Computed values

DFT-r2SCAN run on zinc-blende CdTe (space group F-43m), +2.4% biaxial strain in the (001) plane, other dimensions held finished: harmonic average of the effective mass of holes over crystal directions = 0.195 m₀, E(ε) − E(0) = 10.21 meV per atom, average in-plane stress (tensile positive) = 1.881 GPa; vs experiment: unstrained CdTe (F-43m): hole mass = 0.63 m_e
DFT-PBE run on chalcopyrite-type LiPN2, +1% strain applied along the [100] axis (remark: doubtful) finished: harmonic average of the effective mass of holes over crystal directions = 1.214 m₀
LDA (VWN) run on Ge2STe (space group R3m), +1.5% biaxial strain in the (0001) plane finished: harmonic average of the effective mass of holes over crystal directions = 0.173 m₀
PBE+D3(BJ) run on rutile MgF2 finished: harmonic average of the effective mass of holes over crystal directions = 2.821 m₀
DFT-PBEsol run on Cu2O (space group Pn-3m), -0.5% biaxial strain in the (001) plane finished: harmonic average of the effective mass of holes over crystal directions = 0.345 m₀, E(ε) − E(0) = 0.121 meV per atom, average in-plane stress (tensile positive) = -0.198 GPa; vs experiment: unstrained Cu2O (cuprite, Pn-3m): hole mass = 0.58 m_e
SCAN run on Al2InN3 (space group #164) (remark: doubtful) finished: harmonic average of the effective mass of holes over crystal directions = 0.679 m₀
DFT (LDA) run on MgGeN2 (space group I-42d) finished: harmonic average of the effective mass of holes over crystal directions = 0.568 m₀, Hill-averaged shear modulus GH = 82.71 GPa, aggregate Young's modulus Y (VRH) = 212.7 GPa, C11 = 255.7 GPa, C12 = 109.1 GPa
DFT-r2SCAN run on zincblende CdS, at 2 GPa finished: harmonic average of the effective mass of holes over crystal directions = 0.347 m₀; vs experiment: CdS (phase not stated) at ambient pressure: hole mass = 0.8 m_e (weighted average)